| Compound | Space group | experimental value | Method | Remark | Result |
|---|---|---|---|---|---|
| cubic Co2FeAl | Fm-3m | saturation magnetisation 1.23 T (bulk); CoFe0.5Al0.5 (Pm-3m): ordered moment 2.68 μB (film, 10 nm, for Fe, 300 K, XMCD sum rules) | DFT-PBEsol | - | maximum local magnetic moment 2.70 μB; magnetization 1.29 T; magnitude of the spin polarisation P at the Fermi energy 63 %; E(lowest non-FM order) − E(FM) 139 meV per magnetic atom |
| Ga5RuO4 | P4/mmm | - | DFT-r2SCAN | - | net magnetization 0.00 Bohr magnetons per atom |
| MgZnO2 | Pmc21 | - | DFT-r2SCAN | - | net magnetization 0.00 Bohr magnetons per atom |
| Ag4RuO5 | P2/c | - | DFT-r2SCAN | - | net magnetization 0.00 Bohr magnetons per atom |
| TaCr2AlC2 | P63/mmc | - | DFT-PBEsol | - | calculated energy band gap 0.00 eV |
| rhombohedral Bi | R-3m | Bi (I, R-3m): bulk modulus 31.5 GPa | r2SCAN+rVV10 | - | bulk elastic modulus 29 GPa |
| monoclinic ZrNb2O7 | P2_1/c | - | r2SCAN+rVV10 | - | net magnetization 0.00 Bohr magnetons per atom |
| trigonal BiNbSe4 | P3 | - | r2SCAN+rVV10 | - | calculated density 6.56 g/cc; signed distance to the hull of all other phases (positive above) 33 meV/atom; crystal binding energy relative to isolated atoms 4.02 eV/atom; density of states at the Fermi level 0.22 per eV per atom |
| K2CrSe3 | C2/c | - | r2SCAN+rVV10 | the magnetic order is undecided | maximum local magnetic moment 2.22 μB; magnetization 0.14 T; E(lowest non-FM order) − E(FM) 3 meV per magnetic atom |
| hexagonal CdFe4V2O12 | P6_3/mmc | - | r2SCAN+U | - | ΔEf -1.84 eV/atom |
| trigonal Ca(BrO3)2 | P-3 | - | DFT-r2SCAN | - | shear modulus 17 GPa; E 43 GPa |
| SbTe2 | P-3m1 | - | r2SCAN+rVV10 | - | net magnetization 0.00 Bohr magnetons per atom |